hexagonal CoTiSn (P63/mmc), biaxially strained by +1.5% in the (10-10) plane
functional: DFT (PBE)
average volume per atom: 15.9 Å³ per atom
experiment: unstrained CoTiSn (F-43m): volume = 18.08 Å³/atom (diffraction)

orthorhombic Sn2GeSiO8 (Cmmm), biaxially strained by -1.5% in the (010) plane
functional: DFT (PBEsol)
softest optical mode frequency at q = 0 (negative if unstable): 93.35 cm⁻¹
average ε_∞: 4.190
n_avg (long-wavelength limit, mean over directions): 2.047

rhombohedral Ti4C3N (R-3m), biaxially strained by +0.75% in the (0001) plane
functional: DFT (PBEsol)
average volume per atom: 9.9 Å³ per atom

orthorhombic Hf3WO8 (Pmmm)
functional: DFT (PBEsol)
average volume per atom: 10.4 Å³ per atom